Crystal  Symmetry  Case  Functional  Result  observed
TaCoB  Pmmn  compare: elements  LDA  volume in LDA 10.41 Å³ per atom; formation energy in LDA -0.697 eV per atom; largest moment on an atom in LDA 0.00 μB  -
LiPt7  Fm-3m  compare: mixture  LDA  volume in LDA 14.27 Å³ per atom; formation energy in LDA -0.260 eV per atom  volume = 14.41 Å³/atom (diffraction)
Sr3Hg3Sn2  Cmcm  compare: mixture  LDA  volume in LDA 27.91 Å³ per atom; formation energy in LDA -0.658 eV per atom  -
LaSn2  Cmmm  compare: mixture  LDA  volume in LDA 27.21 Å³ per atom; formation energy in LDA -0.720 eV per atom  -
La31Bi  Pm-3m  compare: elements  LDA  volume in LDA 31.69 Å³ per atom; formation energy in LDA -0.061 eV per atom  -
Y3Fe2Si3  Cmcm  compare: mixture  LDA  volume in LDA 17.25 Å³ per atom; formation energy in LDA -0.739 eV per atom; largest moment on an atom in LDA 0.00 μB  -
Ge23O44(CO4)  C2  compare: mixture  LDA  volume in LDA 12.58 Å³ per atom; formation energy in LDA -1.848 eV per atom  -
La2Pd2Ge  C2/c  compare: mixture  LDA  volume in LDA 21.21 Å³ per atom; formation energy in LDA -0.872 eV per atom  -
Ta5VC6  C2/m  compare: elements  LDA  volume in LDA 10.45 Å³ per atom; formation energy in LDA -0.643 eV per atom; largest moment on an atom in LDA 0.00 μB  -
Gd3AlO6  Cmc21  compare: mixture  LDA  volume in LDA 12.98 Å³ per atom; formation energy in LDA -3.713 eV per atom; largest moment on an atom in LDA 6.76 μB  -
AlB2-type HfB2  P6/mmm  compare: elements  LDA  volume in LDA 9.51 Å³ per atom; formation energy in LDA -1.096 eV per atom  volume = 9.90 Å³/atom (diffraction), formation enthalpy = -336.6 kJ/mol (hexagonal, 298 K)
ZrNbC2  R-3m  compare: elements  LDA  volume in LDA 11.60 Å³ per atom; formation energy in LDA -0.806 eV per atom  -